| Crystal | Symmetry | System | Theory | Result | observed |
|---|---|---|---|---|---|
| C10H6Br2N4 | P-1 | - | DD-PBE0 | calculated direct gap E_g,dir 3.753 eV | - |
| Pt₂Si₃ | P6₃/mmc | at 12 GPa | hybrid DFT (HSE06) | calculated energy band gap 0.00 eV | - |
| Cd3Zn2Te4Se | Cm | at 6 GPa | hybrid DFT (HSE06) | calculated direct gap E_g,dir 1.857 eV; directional harmonic mean hole mass ⟨1/m_h*⟩⁻¹ 0.254 mₑ | - |
| CoNi₂Ga | P4/mmm | - | SevenNet-l3i5 (machine-learned potential) | elastic stiffness c44 102.2 GPa; VRH Poisson's ratio 0.334; polycrystalline longitudinal elastic wave velocity v_l 5.528 km/s; aggregate shear-wave velocity V_S 2.760 km/s; θ_D from elastic constants 408.8 K | - |
| MnGeTe₄ | C2/m | - | PBEsol+DMFT | max. long-lived d moment (PM state) 3.704 μ_B; largest equal-time local magnetic moment of any d shell 3.893 μ_B | - |
| Au₂CdSiS₃Se | Cm | - | evGW0@r²SCAN | lowest photon energy hν with α ≥ 10 μm⁻¹ 3.180 eV; reflectance (589 nm) 23.47 %; refractive index at 589 nm 2.878; absorption index k at 589 nm 0.037; refractive index at 193 nm 2.158; absorption index k at 193 nm 1.587 | - |
| rock-salt ScSe | Fm-3m | -4.5% biaxial strain in the (111) plane, other dimensions held | rSCAN | D(E) averaged from about 0.2 eV below to about 0.2 eV above E_F 0.522 states/eV per atom; average band velocity magnitude at E_F 7.206 10⁵ m/s; elastic strain energy 55.68 meV atom⁻¹; average in-plane normal stress (+ tensile, − compressive) -10.60 GPa | - |
| CdP₂ (cadmium diphosphide) | Pna2₁ | at 3 GPa | hybrid DFT (HSE06) | calculated energy band gap 2.13 eV | CdP2 (P43212) at ambient pressure: band gap = 2.02 eV (single crystal, 293 K) |
| K₃SeF | Pm-3m | - | PET-OMat-S (machine-learned potential) | average volume per atom 27.7 Å3/atom | - |
| orthorhombic SiSe2 | Ibam | +1.5% biaxial strain in the (001) plane | r²SCAN+D3(BJ) | min. optical phonon freq. at Γ (imag. as negative) 46.60 cm^-1 | - |
| TiTe₃Se | Ama2 | - | DFT (r2SCAN) | ρ 5.963 g/cm^3; mean distance to the closest neighbouring atom 2.779 Å; a 7.002 Å; length of lattice vector b 9.215 Å; c 8.798 Å; average distance from the Ti site to its 8 nearest neighbors 2.835 Å | - |
| Sc₃FeS₆ | R-3 | spins ferromagnetic | DFT-PBEsol | a 10.20 Å; c 12.62 Å; ρ 3.357 g/cm^3; mean distance to the closest neighbouring atom 2.353 Å | - |